Q: What does r2SCAN give for the (110) orthorhombic IrYC<sub>2</sub> surface (space group Amm2) (film 8.5 angstroms in thickness)?
A: The E<sub>vac</sub> − E<sub>CBM</sub> is 3.3 eV.

Q: What does PBEsol give for a two-dimensional crystal of SnO?
A: The E<sub>vac</sub> − E<sub>CBM</sub> is 2.5 eV.

Q: What does PBE give for the (111) surface of Ca2OsH6 (space group Fm-3m) (12.4 Å film)?
A: The E<sub>vac</sub> − E<sub>CBM</sub> is 1.2 eV.

Q: What does r²SCAN+D4 give for a two-dimensional crystal of monoclinic InSe (space group C2/m) (2-layer)?
A: The E<sub>vac</sub> − E<sub>CBM</sub> is 3.8 eV.
Experiment gives InSe (layered, R3m) an electron affinity of 4.45 eV (few layers).

Task: estimate the PBE result for the (110) orthorhombic SnTiSe<sub>4</sub> surface (space group Imma) (film 5.2 angstroms in thickness).
Answer: E<sub>vac</sub> − E<sub>CBM</sub> 5.1 eV

Q: What does MS2 give for a two-dimensional crystal of trigonal MoSSe (space group P-3m1) (1 ML) (remark: doubtful)?
A: The E<sub>vac</sub> − E<sub>CBM</sub> is 4.4 eV.

Q: What does r2SCAN give for the (11-20) trigonal GeSi<sub>2</sub> surface (space group P3m1) (H-terminated 7.8 Å slab)?
A: The E<sub>vac</sub> − E<sub>CBM</sub> is 3.3 eV.

Task: estimate the HSE06@PBE result for the (001) θ-Al<sub>2</sub>O<sub>3</sub> surface (film 22.0 angstroms in thickness).
Answer: E<sub>vac</sub> − E<sub>CBM</sub> 3.3 eV
In experiments on Al2O3 (amorphous), the electron affinity is 3 eV.

Q: What does LAK give for a two-dimensional crystal of GaIn<sub>5</sub>Te<sub>5</sub>Se?
A: The E<sub>vac</sub> − E<sub>CBM</sub> is 3.9 eV.

Task: estimate the PBEsol result for a two-dimensional crystal of ordered In<sub>0.5</sub>Ga<sub>0.5</sub>S.
Answer: E<sub>vac</sub> − E<sub>CBM</sub> 4.3 eV

Task: estimate the PBE result for a sheet of Hf3SeS5.
Answer: E<sub>vac</sub> − E<sub>CBM</sub> 5.1 eV

Task: estimate the PBE result for the (100) orthorhombic Al<sub>2</sub>Ga<sub>3</sub>P<sub>3</sub>As<sub>2</sub> surface (space group Imm2) (film 3.9 angstroms in thickness).
Answer: E<sub>vac</sub> − E<sub>CBM</sub> 3.5 eV